Calculated properties

We ran PBEsol+DMFT on Ti17PbO18 (R3m) and found that its largest long-lived d-shell local moment in the paramagnetic state is 0.082 μ_B and its largest equal-time local magnetic moment of any d shell is 1.502 μ_B.
When tetragonal La2 N2 S1 Te1 Ti1 (I4mm) is calculated with r2SCAN, the calculated band gap Eg is 0.58 eV.
When the (001) orthorhombic As2 Ba1 Ir1 surface (Cmcm) (slab thickness = 9.0 Å) is calculated with r2SCAN, the electron work function is 3.32 eV.
We ran r2SCAN on the (110) surface of YAgCuIn (F-43m) (9.5 Å film) and found that its electron work function is 3.77 eV.
When a neutral arsenic-on-antimony antisite (AsSb) in rhombohedral ordered In0.25Al0.75As0.75Sb0.25 (R3m) (supercell size: 32 atoms, reference: pure elements) is calculated with PBEsol, the E_f is -0.71 eV.
We ran HSEsol on platinum-site palladium (PdPt) (next to 6 Pt and 6 Rh) in monoclinic Pt7 Rh5 (C2/m) (1 in every 21 substituted) and found that its near-Fermi-level density of states (DOS, window half-width ≈ 0.4 eV) is 1.113 states/eV per atom.
When neutral hydrogen at an interstitial site (H_i) in orthorhombic Ag14 Al1 Mg1 (Amm2) (32-atom supercell) is calculated with PBEsol, the largest host-atom relaxation distance is 0.044 Å.
When the (100) tetragonal Cd1 Sn2 Te3 surface (I4/mmm) (slab thickness = 6.6 Å) is calculated with WC (remark: doubtful: it includes the strain energy of another functional's geometry), the surface energy γ is 0.55 J/m^2.
We ran PBEsol on the (010) orthorhombic Br2 Cl1 Tl3 surface (Immm) (slab thickness = 13.0 Å) and found that its EA is 2.80 eV.
When the (010) orthorhombic Ba1 Si1 surface (Pnma) (slab thickness = 4.1 Å) is calculated with r2SCAN, the near-Fermi-level density of states (DOS, window half-width ≈ 0.2 eV) is 0.923 states/eV per atom.
We ran HLE17 on the (110) surface of AlN (P42/mnm) (13.1 Å film) and found that its EA is 3.69 eV. When AlN (P63mc) is measured, the electron affinity is 1.9 eV.
We ran SG4 on a neutral N interstitial in Ti6CN (P-31c) (48-atom cell) and found that its near-Fermi-level density of states (DOS, window half-width ≈ 0.4 eV) is 0.923 states/eV per atom.
We ran LDA on a two-dimensional (2D) nanosheet of epsilon-InSe (3L) and found that its ionization energy is 5.62 eV.
We ran HSE06 on tin-site bismuth (BiSn) in stannite Cu2CdSnSe4 (I-42m) (1 in every 4 substituted) and found that its calculated E_LUMO − E_HOMO is 0.000 eV.
We ran PET-OMat-S (machine-learned potential) on trigonal Au1 Co2 Cu1 Sn4 (P-3m1) and found that its mean atomic volume is 19.0 Å³/atom.
We ran LDA on sulfur-site tellurium (TeS) (next to 5 Ag) in monoclinic Ag5 Ba2 La1 S6 (C2/m) (1 in every 12 substituted) (remark: doubtful: it includes the strain energy of another functional's geometry) and found that its substitution energy is 0.84 eV.
We ran SOGGA on the (010) monoclinic Cd1 Cu2 Se3 Si1 Te1 surface (Cm) (slab thickness = 4.1 Å) and found that its surface energy γ is 0.42 J/m^2.
We ran rev-vdW-DF2 on a neutral vacancy on the molybdenum sublattice (VMo) (site 3 of 3) in tetragonal ordered W0.5Mo1.5N (P-4m2) (24-atom supercell) and found that its near-Fermi-level density of states (DOS, window half-width ≈ 0.4 eV) is 0.562 states/eV per atom.
When a neutral vacancy on the cadmium sublattice (VCd) (site 6 of 7) in trigonal ordered Cd0.875Zn0.125Se0.625Te0.375 (P3m1) (supercell size: 48 atoms, reference: pure elements) is calculated with PBEsol, the E_f is 2.12 eV.
When gold-site cadmium (CdAu) (next to 3 In and 6 Lu) in trigonal Au1 In1 Lu1 (P31m) (1 in every 9 substituted) is calculated with r2SCAN+SOC, the near-Fermi-level density of states (DOS, window half-width ≈ 0.4 eV) is 0.267 states/eV per atom.
We ran LDA on bismuth-site palladium (PdBi) in rhombohedral Ba2BiTaO6 (1 in every 4 substituted) and found that its calculated E_LUMO − E_HOMO is 0.000 eV.
When the (11-20) trigonal In3 Ni1 Pd1 surface (P-3m1) (slab thickness = 6.7 Å) is calculated with PBEsol, the surface energy γ is 1.03 J/m^2.
When the (100) tetragonal Ge1 Ti1 Y1 surface (I4/mmm) (slab thickness = 6.0 Å) is calculated with HSE06, the total magnetic moment per atom is 0.55 μB/atom.
We ran WC on hexagonal Co1 Si1 Ti1 (P-62m) and found that its near-Fermi-level density of states (DOS, window half-width ≈ 0.4 eV) is 0.714 states/eV per atom.
We ran PBEsol on the (001) tetragonal Ir1 Ni1 surface (I41/amd) (slab thickness = 9.3 Å) and found that its calculated band gap Eg is 0.00 eV.
We ran HSE06 on germanium-site gallium (GaGe) (4-fold site) in orthorhombic As1 Au4 Ge3 Sr2 (C222) (1 in every 9 substituted) and found that its near-Fermi-level density of states (DOS, window half-width ≈ 0.4 eV) is 0.324 states/eV per atom.
When a two-dimensional (2D) nanosheet of monoclinic Sb2 Te5 (C2/m) (2L) is calculated with HISS+SOC, the ionization energy is 5.34 eV.
When tetragonal ordered Mg0.5Zn0.5Ag (P4/mmm) is calculated with HSE06, the mean atomic volume is 17.1 Å³/atom. When Mg0.5Zn0.5Ag (Fm-3m) is measured, the volume is 16.78 Å³/atom (diffraction).
When monoclinic P1 Sb1 Te3 (C2/m) is calculated with r2SCAN+D3(BJ), the ΔHf is 0.05 eV/atom.
When the (100) tetragonal As1 Cl1 Nb1 O5 Rb1 surface (P4/nmm) (slab thickness = 13.4 Å) is calculated with r2SCAN, the ionization energy is 7.75 eV.
We ran HSE06 on the (100) orthorhombic Co2 Mg3 Y2 surface (Cmmm) (slab thickness = 9.3 Å) (remark: doubtful: it includes the strain energy of another functional's geometry) and found that its surface energy γ is 1.17 J/m^2.
We ran PET-OMat-S (machine-learned potential) on monoclinic ordered VSe0.25S0.75 (Pm) and found that its ΔHf is -0.80 eV/atom.